First-principles data

rev-vdW-DF2 predicts that BiNS₂F₆ (space group Cmmm, no. 65) (sheared by +1.5% between the [100] and [010] axes) has a mean electron mass of 1.75 electron masses. PET-OMAD-S (machine-learned potential) gives MgPb₃S₄ (space group R3̄m, no. 166) an elastic constant C44 of 42.74 GPa, a Poisson's ratio (Hill average) of 0.304, a longitudinal speed of sound in a polycrystal of 3.695 km/s, a transverse speed of sound in a polycrystal of 1.962 km/s and an elastic Debye temperature of 227.7 K. r2SCAN meta-GGA gives TaMo₃Se₆Te₂ (space group Cm, no. 8) (-2% [100] uniaxial strain) a density of states within about 0.4 eV of the Fermi level of 0.337 states/eV per atom. TASK predicts that H₄MnAs₃NS₆ (space group R3, no. 146) has a net moment of 0.3 μB per atom. GGA-PBEsol gives Ti2CoNiSi2 (space group R3m) an elastic constant C33 of 207.8 GPa, an elastic constant C44 of 37.67 GPa, a Poisson's ratio (Hill average) of 0.369, a longitudinal speed of sound in a polycrystal of 6.414 km/s, a transverse speed of sound in a polycrystal of 2.920 km/s and an elastic Debye temperature of 403.6 K. r2SCAN meta-GGA predicts that Ca₃In₃Sn₂VO₁₄ (space group P321, no. 150) (remark: doubtful) has an extinction coefficient at 589 nm of 0.162. r2SCAN meta-GGA gives SnPb2STe2 (space group Imm2) a theoretical smallest direct gap of 0.386 eV. r2SCAN+D3(BJ) predicts that W₂MoSe₆ (space group P6̄m2, no. 187) (at 1 GPa) has a mean electron mass of 0.56 electron masses. MACE-MPA-0 (machine-learned potential) gives Sc₄PAsBi₂ (space group P2/m, no. 10) ((010)-plane biaxial strain: -1%) an energy relative to the unstrained cell of 1.983 meV/atom and a mean in-plane stress, positive in tension of -1.400 GPa. r2SCAN meta-GGA gives GdY₃Sc₄O₁₂ (space group Pm, no. 6) a volume of 12 Å³ per atom. rev-vdW-DF2 gives Ti₂RhNiAg₂Al₂ (space group Fmm2, no. 42) a density of states within about 0.4 eV of the Fermi level of 0.662 states/eV per atom. SevenNet-l3i5 (machine-learned potential) gives Pb₄CdS₃Se₂ (space group R3m, no. 160) (remark: without LO-TO splitting) a top optical phonon of 229 cm⁻¹. HSE06+D3(BJ) predicts that arsenic pentaselenide (space group C2/m, no. 12) (remark: doubtful: it includes the strain energy of another functional's geometry) has an energy of formation of 0.0 eV per atom. GGA-PBEsol gives CaFeSn (space group P4/nmm) a density of states within about 0.2 eV of the Fermi level of 0.793 states/eV per atom, a spin polarisation near the Fermi level of -16.49 %, a largest spin moment on one atom of 2.424 μB, a magnetocrystalline anisotropy (positive for an easy axis) of -0.066 meV/atom, a magnetocrystalline anisotropy per volume (positive for an easy axis) of -0.476 MJ/m³ and an orbital moment of the most magnetic element of 0.106 μB. GGA-PBEsol predicts that GaAl4As5 (space group I-4m2) (remark: doubtful) has a mean electron mass of 0.32 electron masses. rVV10 gives fluorine (space group Cmce, no. 64) (at 6 GPa) a volume of 11 Å³ per atom. DFT-LDA gives CaLaAg₂Pb₂ (space group P3̄m1, no. 164) a density of states within about 0.2 eV of the Fermi level of 0.370 states/eV per atom. r2SCAN meta-GGA predicts that Y₄AsSb₂Se (space group Cmmm, no. 65) has a density of states within about 0.4 eV of the Fermi level of 0.261 states/eV per atom and an energy relative to the P2/m order of 14.35 meV/atom. HSE06 hybrid DFT predicts that hexagonal zinc telluride (space group P6₃mc, no. 186) ((112̄0)-plane biaxial strain: +3%) has a theoretical smallest direct gap of 1.746 eV, a hole mass (harmonic mean over directions) of 0.272 m_e, an energy relative to the unstrained cell of 14.20 meV/atom and a mean in-plane stress, positive in tension of 2.635 GPa. Experiment gives ZnTe (P63mc) a band gap of 2.3 eV (nanostructure, micro-photoluminescence of single nanowires at room temperature). Experiment gives unstrained ZnTe (zinc blende, F-43m) a hole mass of 0.6 m_e (single value). r2SCAN meta-GGA gives La₄As₂SbBi (space group P2/m, no. 10) (-1.2% [100] uniaxial strain) a volume of 33 Å³ per atom. r2SCAN meta-GGA predicts that SrRhNiBiSb (space group P4/nmm, no. 129) (sheared by +2.25% between the [100] and [001] axes) has a density of states within about 0.2 eV of the Fermi level of 0.657 states/eV per atom and a shear stress of 0.677 GPa. PET-OMat-S (machine-learned potential) gives Sc₂PBi (space group P6₃/mmc, no. 194) an energy of formation of -1.1 eV per atom. rVV10 predicts that Ti₃HfSSe₇ (space group Cm, no. 8) has a volume of 23 Å³ per atom. r2SCAN meta-GGA gives UPt₂In (space group I4/mmm, no. 139) a volume of 20 Å³ per atom. SevenNet-l3i5 (machine-learned potential) gives Hf₄Ni₃Au (space group Pm, no. 6) a shear modulus (Hill average) of 24.44 GPa, a Young's modulus (Hill average) of 69.25 GPa, a Poisson's ratio (Hill average) of 0.417, a longitudinal speed of sound in a polycrystal of 3.625 km/s, a transverse speed of sound in a polycrystal of 1.370 km/s and an elastic Debye temperature of 178.8 K. r2SCAN meta-GGA predicts that MgBi2O4 (space group C2/m) (at 1.5 GPa) has a volume of 14 Å³ per atom. GGA-PBEsol gives SrGa₂P₂ (space group P6₃/mmc, no. 194) (constrained to the SrAl₂P₂ lattice) a median energy of the optical transitions of 3.381 eV. rigid-ion Morse (force field) predicts that SrMg₂Ti₂O₇ (space group Cm, no. 8) (Cm-ordered, unlike-pair fraction 50%) has a bulk modulus of 126 GPa. M06-SX gives TiMo₃S₂Te₆ (space group P3m1, no. 156) a theoretical band gap of 0.0 eV. HSE06 hybrid DFT predicts that Fr2PdH4 (space group I4/mmm) has a density of 4.973 g/cm³, a mean distance to the nearest neighbour of 2.105 Å, a lattice constant a of 6.522 Å, a lattice constant c of 8.737 Å and a mean distance from the Pd site to its 4 nearest neighbours of 1.650 Å. r2SCAN meta-GGA gives BaLaTi₂O₆ (space group P4/mmm, no. 123) (at 10 GPa) a lattice constant a of 3.910 Å, a lattice constant c of 7.786 Å, a density of 6.527 g/cm³, a mean distance to the nearest neighbour of 2.102 Å, a shortest distance from Ti to its first shell of neighbours of 1.931 Å and a longest distance from Ti to its first shell of neighbours of 1.962 Å. PET-MAD-S 1.6 (machine-learned potential) gives TaV₄W₅ (space group P4/mmm, no. 123) a bulk modulus of 207 GPa.